Calculated properties

Crystal & Symmetry & Case & Theory & Remark & Result & observed \\
\hline
HgGeSe & Pmmn, orthorhombic & - & PBEsol & doubtful & density 7.954 g/cm³; lattice constant c 7.142 Å & - \\
Hg2BiSbAs2 & Pc & 2 + 2 superlattice & PBEsol & - & density 9.067 g/cm³; mean distance to the nearest neighbour 2.831 Å; lattice constant a 6.374 Å; lattice constant b 7.901 Å; lattice constant c 6.859 Å; β of the conventional cell 110.8 ° & - \\
Nb$_4$P$_2$BN & P$\bar{3}$m1, trigonal & superlattice period 1 + 1 & PBEsol & - & density 7.075 g/cm³; mean distance to the nearest neighbour 2.305 Å; lattice constant a 3.291 Å; lattice constant c 11.47 Å; mean distance from N to its 6 nearest neighbours 2.192 Å; mean distance from B to its 6 nearest neighbours 2.263 Å & - \\
CaMgPb$_2$P$_4$ & I$\bar{4}$, tetragonal & superlattice period 1 + 1 & HSE06 & - & density 4.400 g/cm³; mean distance to the nearest neighbour 2.616 Å; lattice constant a 6.217 Å; lattice constant c 11.77 Å; mean distance from Mg to its 4 nearest neighbours 2.585 Å; mean distance from Ca to its 4 nearest neighbours 2.797 Å & - \\
Mn$_2$CoIrPt$_4$ & P4/mmm, tetragonal & superlattice period 2 + 2 & PBEsol & not the ground state & density 17.29 g/cm³; mean distance to the nearest neighbour 2.659 Å; lattice constant a 3.804 Å; lattice constant c 15.15 Å; mean distance from Ir to its 12 nearest neighbours 2.713 Å; mean distance from Co to its 12 nearest neighbours 2.660 Å & - \\
NbSe$_2$ (niobium diselenide) & R$\bar{3}$m, rhombohedral & - & r2SCAN+D3(BJ) & - & density 6.269 g/cm³; mean distance to the nearest neighbour 2.598 Å; lattice constant a 3.480 Å; lattice constant c 38.01 Å; mean distance from Nb to its 6 nearest neighbours 2.599 Å & NbSe2 (4H): density 6.46 g/cm³ \\
Ag$_2$ScAlO$_4$ & P2/m, monoclinic & superlattice period 3 + 3 & HSE06 & - & density 5.891 g/cm³; mean distance to the nearest neighbour 2.003 Å; lattice constant a 5.254 Å; lattice constant b 9.210 Å; lattice constant c 6.388 Å; β of the conventional cell 105.9 ° & - \\
ordered Ga$_{0.5}$Al$_{0.25}$In$_{0.25}$P$_{0.25}$As$_{0.75}$ & Pmm2, orthorhombic & superlattice period 2 + 2 & HSE06 & - & density 4.753 g/cm³; mean distance to the nearest neighbour 2.440 Å; lattice constant a 4.039 Å; lattice constant b 16.20 Å; lattice constant c 5.733 Å; mean distance from Al to its 4 nearest neighbours 2.442 Å & - \\
HfPtCo$_4$ & F$\bar{4}$3m, cubic & - & PBEsol & - & density 13.54 g/cm³; mean distance to the nearest neighbour 2.486 Å; lattice constant a 6.687 Å; mean distance from Co to its 6 nearest neighbours 2.364 Å & - \\
Ba3SrCa4Si4 & Pm & - & r2SCAN & - & density 3.293 g/cm³; mean distance to the nearest neighbour 3.169 Å; lattice constant a 8.448 Å; lattice constant b 5.042 Å; lattice constant c 9.140 Å; β of the conventional cell 90.00 ° & - \\
Mo$_2$B$_3$ & Cmcm, orthorhombic & - & PBEsol & - & density 8.052 g/cm³; mean distance to the nearest neighbour 2.001 Å; lattice constant a 3.178 Å; lattice constant b 19.04 Å; lattice constant c 3.059 Å; mean distance from Mo to its 7 nearest neighbours 2.340 Å & - \\
marcasite osmium dinitride & - & - & r2SCAN & - & density 13.34 g/cm³; mean distance to the nearest neighbour 1.624 Å; lattice constant a 4.115 Å; lattice constant b 4.922 Å; lattice constant c 2.682 Å; mean distance from Os to its 6 nearest neighbours 2.080 Å & a = 4.102, b = 4.91, c = 2.714 Å (synchrotron powder XRD at ambient pressure, on the paper's own axes) \\